DFT results

Q: What does r²SCAN+D3(BJ) give for a neutral vacant Se site (site 2 of 5) in Pt4S2Se5Te in P3m1 (simulation box of 36 atoms)?
A: The DOS within ~0.4 eV of E_F is 0.279 states/eV per atom.

Task: estimate the MACE-MPA-0 (machine-learned potential) result for S on the Se site (site 1 of 2) in BPSe4 in P222 (1 in every 32 substituted) (remark: doubtful: it includes the strain energy of another functional's geometry).
Answer: ΔE_sub -0.33 eV

Q: What does r²SCAN give for Fe on the Si site in A15 trichromium silicide (Fe doping level: 12.5%)?
A: The DOS within ~0.4 eV of E_F is 0.672 states/eV per atom, the spin polarization around the Fermi energy is -2.71 %, the cell spin magnetic moment is 3.093 μB and the maximum local spin moment is 2.528 μB.

Q: What does HSE06 give for a neutral Ge self-interstitial in SnGeSi4N8 in I-4 (simulation box of 28 atoms)?
A: The calculated largest gap near E_F is 1.235 eV and the calculated occupied-unoccupied gap is 1.235 eV.

Task: estimate the HISS result for ordered Cd0.6Zn0.4Te in I-4m2.
Answer: calculated minimum vertical band gap 2.005 eV and hole eff. mass (directional harmonic avg.) 0.259 m₀
Experimentally, Cd0.6Zn0.4Te (alloy, F-43m) has a band gap of 1.84 eV (film, 4.5 K, exciton photoluminescence plus binding energy).

Q: What does GGA-PBEsol give for a neutral Ba vacancy in Ba2ScTaO6 in P4/mmm (30-atom cell, from the pure elements) (remark: doubtful)?
A: The energy of formation is 8.53 eV.

Q: What does GGA-PBEsol give for Ga5AlP4As2 in Cm (remark: without LO-TO splitting)?
A: The highest-frequency Γ mode without LO–TO splitting is 427 cm^-1.

Q: What does GGA-PBEsol give for the (001) face of TbZn3 in Pnma (4.9 Å thick film)?
A: The magnetization M is 1.50 Bohr magnetons per atom.

Q: What does BEEF-vdW give for a sheet of SnGeTe3 in P-31m (3 layers)?
A: The DOS within ~0.2 eV of E_F is 0.452 states/eV per atom.

Task: estimate the HSE06 result for a neutral Al vacancy in Ti4GaAlN2 in P-6m2 (32-atom cell, from the pure elements) (remark: doubtful: it includes the strain energy of another functional's geometry).
Answer: energy of formation 3.33 eV

Task: estimate the HSE06+D3(BJ) result for a neutral Br interstitial in Al2Te2ClBr in Cm (36-atom cell).
Answer: calculated largest gap near E_F 2.380 eV and calculated occupied-unoccupied gap 0.000 eV

Q: What does HSE06 give for Ba3TaSn2O9 in P2/m (remark: doubtful: the average over energy may be far from the value at the Fermi level itself, and can even change the other way)?
A: The DOS within ~0.4 eV of E_F is 0.067 states/eV per atom.

Q: What does PET-MAD-S 1.6 (machine-learned potential) give for Sn5CGe4 in I-4?
A: The cell volume per atom is 25.7 A^3/atom.

Task: estimate the LDA result for a neutral Te self-interstitial in Pt2AgTe3 in P-3m1 (36-atom supercell, elemental reference states) (remark: doubtful: it includes the strain energy of another functional's geometry).
Answer: energy of formation -0.55 eV

Task: estimate the GGA-PBEsol result for the (110) surface of MoFe4 in I4/m (13.5 Å film).
Answer: DOS within ~0.2 eV of E_F 0.855 states/eV per atom, spin polarization around the Fermi energy -6.17 % and maximum local spin moment 2.552 μB

Task: estimate the r²SCAN-L result for the (11-20) face of SnGe4S2Se3 in R3m (7.8 Å thick film) (remark: doubtful: the cells may differ in a second way, such as a distortion that only some of them made, so their differences needn't come from the stated change).
Answer: calculated minimum vertical band gap 1.036 eV

Task: estimate the r²SCAN+rVV10 result for the (100) face of FePdP in P4/nmm (5.4 Å thick film).
Answer: surface energy 1.62 J m⁻²

Task: estimate the PBEsol+DMFT result for vanadium on the Al site in CsCl-type iron monoaluminide (1 in every 16 substituted).
Answer: largest long-lived d-shell local moment in the paramagnetic state 0.554 μB and largest instantaneous d-electron local moment 1.766 μB

Task: estimate the r²SCAN result for the (11-20) surface of Ru3RhCo3 in R3m (3.9 Å film).
Answer: calculated VBM–CBM gap 0.00 eV

Q: What does r²SCAN+rVV10 give for Ag on the Ni site in Y12Ni6Sn in Im-3 (1 in every 12 substituted)?
A: The DOS within ~0.4 eV of E_F is 0.780 states/eV per atom.

Q: What does HSEsol give for Cu3NiTe2Se2 in Cmm2?
A: The calculated VBM–CBM gap is 0.00 eV.

Q: What does r²SCAN give for the (001) face of GaO (gallium monoxide) in P41212 (6.7 Å thick film)?
A: The surface energy is 1.72 J m⁻².

Task: estimate the HSE03 result for Ru on the Ni site (site 1 of 2) in La4Ni3O8 (La438) in I4/mmm (1 in every 6 substituted).
Answer: DOS within ~0.4 eV of E_F 0.079 states/eV per atom, spin polarization around the Fermi energy 0.25 %, cell spin magnetic moment 6 μB and maximum local spin moment 1.261 μB

Q: What does HSE06+D3(BJ) give for Ta2Mo2S5Se3 in P3m1?
A: The DOS within ~0.4 eV of E_F is 0.301 states/eV per atom.

Task: estimate the PET-OMat-S (machine-learned potential) result for P substituting for Se in Zr2S3Se in C2/m (1 in 6) (remark: doubtful: it includes the strain energy of another functional's geometry).
Answer: ΔE_sub 2.02 eV

Task: estimate the BEEF-vdW result for a neutral vacant Si site (site 5 of 5) in Si5C in Cmc21 (60-atom supercell, C-rich conditions) (remark: doubtful: it includes the strain energy of another functional's geometry).
Answer: energy of formation 1.21 eV

Q: What does r²SCAN+D3(BJ)-ATM+SOC give for the (100) face of ordered Mg0.5Hg0.5Se in Pna21 (7.4 Å thick film) (remark: doubtful: it includes the strain energy of another functional's geometry)?
A: The surface energy is 0.39 J m⁻².

Task: estimate the r²SCAN+D3(BJ) result for KCuS in P63/mmc.
Answer: calculated largest gap near E_F 0.958 eV and calculated occupied-unoccupied gap 0.958 eV

Task: estimate the r²SCAN result for Sc substituting for Zr in Zr2AuB2 in Cmmm (1 in 12).
Answer: lattice parameter a 3.139 Å, lattice parameter b 13.35 Å, c lattice constant 3.402 Å, average distance from the dopant site to its 6 nearest neighbors 2.526 Å and ΔV/V (per-atom volumes) -0.237 %

Q: What does r²SCAN give for the (001) face of NiPt in I41/amd (7.6 Å thick film) (remark: doubtful)?
A: The surface energy is 2.24 J m⁻².

Task: estimate the HSE06 result for BaMgH4 in Cmcm.
Answer: calculated largest gap near E_F 3.272 eV and calculated occupied-unoccupied gap 3.272 eV

Task: estimate the r²SCAN+D3(BJ) result for Al on the Se site in α-BiSeO3Cl (1 in every 4 substituted) (remark: doubtful: it includes the strain energy of another functional's geometry).
Answer: ΔE_sub -2.42 eV